Computed values

Formula & Symmetry & System & Method & Remark & Result & experiment \\
\hline
HfZrNb2O8 & Pm & - & MACE-MPA-0 (machine-learned potential) & - & mean atomic volume 11.4 Å³ per atom & - \\
Hf$_2$ZrC$_3$ & #71 & - & GGA-PBE & doubtful: it includes the strain energy of another functional's geometry & E$_f$ -0.96 eV atom⁻¹ & - \\
Hf$_2$VRh & #123 & (110)-oriented surface, 9.1 Å film & GGA-PBEsol & - & mean nearest-neighbor separation 2.644 Å; vertical distance between the film's topmost and bottommost nuclei 6.984 Å; shortest interatomic distance d$_{min}$ 2.553 Å & - \\
Zn$_2$SnSiN$_4$ & #7 & - & HSE06@PBE & - & computed E$_g$ 2.65 eV & - \\
MoSeTe & #164 & sheet, 1 layer & rev-vdW-DF2 & doubtful & EA 3.66 eV & - \\
Y$_2$Ga$_2$AlInN$_6$ & #1 & neutral vacant Y site (site 1 of 2), 36-atom cell, from the pure elements & r²SCAN & doubtful: it includes the strain energy of another functional's geometry & formation enthalpy 8.97 eV & - \\
CdZnSe$_2$ & #115 & neutral vacant Cd site, 32-atom cell & GGA-PBEsol & - & average nearest-neighbor outward relaxation at the defect site -0.228 Å; maximum host-atom displacement Δr$_{max}$ 0.252 Å & - \\
ThCu$_2$Ge$_2$ & #139 & - & PET-MAD-S 1.6 (machine-learned potential) & - & lowest optical phonon frequency at Γ (imaginary shown as negative) -37.71 cm^-1 & - \\
GaIn$_3$N$_4$ & #215 & neutral vacant Ga site, 32-atom cell, from the pure elements & GGA-PBEsol & doubtful: it includes the strain energy of another functional's geometry & formation enthalpy 7.24 eV & - \\
SnSi5Ge6 & Pmm2 & - & GGA-PBEsol & - & lattice parameter a 3.992 Å; lattice parameter b 12.00 Å; c lattice constant 5.627 Å & - \\
perovskite MgGeO3 & Pnma & (001) surface, 7.4 Å film & LDA & - & VBM depth below vacuum 6.91 eV & - \\
SnSTe & #156 & sheet, 5 layers & PBEsol+D3 & - & DOS near E$_F$ (about ±0.2 eV) 0.327 states/eV per atom & - \\
marcasite FeTe$_2$ & - & (001)-oriented surface, 9.6 Å film & GGA-PBEsol & doubtful & mean nearest-neighbor separation 2.431 Å; vertical distance between the film's topmost and bottommost nuclei 7.737 Å; shortest interatomic distance d$_{min}$ 2.373 Å & - \\
FeNbO2Se2 & P2/m & sheet, 2 layers & rev-vdW-DF2 & - & mean nearest-neighbor separation 2.136 Å; geometric thickness (center to center of the outermost atoms) 9.400 Å; average layer-to-layer distance 5.702 Å & - \\
Al4P3As & R3m & (11-20) surface, 9.8 Å film & GGA-PBEsol & - & EA 4.77 eV & - \\
Nb$_2$CN & #187 & Sb incorporated on the Nb sublattice, 12.5% Sb & GGA-PBEsol & doubtful & DOS near E$_F$ (about ±0.4 eV) 0.473 states/eV per atom & - \\
Ga$_3$Al$_2$As$_3$Sb$_2$ & #160 & (11$\bar{2}$0)-oriented surface, 8.3 Å film & PBE+D3(BJ) & - & VBM depth below vacuum 4.78 eV & - \\
NbTe$_4$ & #124 & - & GGA-PBEsol & - & lattice parameter a 6.487 Å; c lattice constant 6.787 Å; D$_{calc}$ 7.015 g cm⁻³; mean nearest-neighbor separation 2.868 Å; mean interatomic distance between niobium and its 8 nearest neighbouring atoms 2.868 Å & a = 6.499, c = 6.837 Å (diffraction) \\
NaCrSe$_2$ & #166 & (11$\bar{2}$0)-oriented surface, 7.4 Å film & GGA-PBEsol & - & mean nearest-neighbor separation 2.547 Å; vertical distance between the film's topmost and bottommost nuclei 5.790 Å; shortest interatomic distance d$_{min}$ 2.393 Å & - \\
Cs2O & R-3m & (11-20) surface, 10.7 Å film & GGA-PBEsol & - & computed minimum direct band gap 0.653 eV & bulk Cs2O (R-3m): smallest direct gap 2.2 eV (powder, 4.2 K, optical absorption) \\
rutile (TiO$_2$) & - & (110)-oriented surface, 6.5 Å film & PBEsol+U & - & VBM depth below vacuum 7.39 eV & ionisation energy 8 eV ((110) face) \\
Si$_3$GeSn$_2$ & #119 & - & GLLB-SC & - & electron effective mass m* 0.10 m_e & - \\
CsKBi2O6 & Fm-3m & - & PBE+D3(BJ) & - & bulk elastic modulus 77 GPa & - \\
K$_3$TaSb$_2$O$_9$ & #65 & - & GGA-PBE & - & electron effective mass m* 0.22 m_e & - \\
CdO & F-43m & (110) surface, 10.9 Å film & PBE+D3 & - & surface energy σ 1.10 J m⁻² & CdO (Fm-3m): mean surface energy 0.5 J/m² (rough surface enthalpy from heat of dissolution of powder, heat of solution calorimetry) \\
FeNiF4 & Cmmm & - & PET-OMat-S (machine-learned potential) & - & mean atomic volume 12.2 Å³ per atom & - \\
AlAs & - & (110) film, about 14 Å thick, with P for the outermost As & HSE & - & VBM depth below vacuum 5.82 eV & - \\
CoPtGeSi & #4 & (001)-oriented surface, 5.5 Å film & GGA-PBEsol & - & DOS near E$_F$ (about ±0.2 eV) 0.576 states/eV per atom & - \\
α-quartz GeO$_2$ & - & (0001)-oriented surface, 7.6 Å film & GGA-PBEsol & - & mean nearest-neighbor separation 1.758 Å; vertical distance between the film's topmost and bottommost nuclei 5.548 Å; shortest interatomic distance d$_{min}$ 1.729 Å & - \\
delafossite CuInO$_2$ & #166 & (11$\bar{2}$0)-oriented surface, 6.7 Å film & vdW-DF-cx & doubtful: it includes the strain energy of another functional's geometry & surface energy σ 1.15 J m⁻² & - \\
TiVO$_4$ & #113 & (100)-oriented surface, 6.8 Å film & r²SCAN & doubtful & DOS near E$_F$ (about ±0.2 eV) 0.212 states/eV per atom; spin polarisation in the vicinity of the Fermi level 99.04 % & - \\
CsBiF$_6$ & #148 & (11$\bar{2}$0)-oriented surface, 4.1 Å film & SevenNet-0 (machine-learned potential) & doubtful & surface energy σ 0.06 J m⁻² & - \\